First-principles data

Experiment gives unstrained SiO2 (Cc) a volume of 14.74 Å³/atom (diffraction). At the rev-vdW-DF2 level, silica (SiO2) (space group No. 9) ([010] axis strained uniaxially by -2.4%) shows a volume of 14.1 Å³/atom.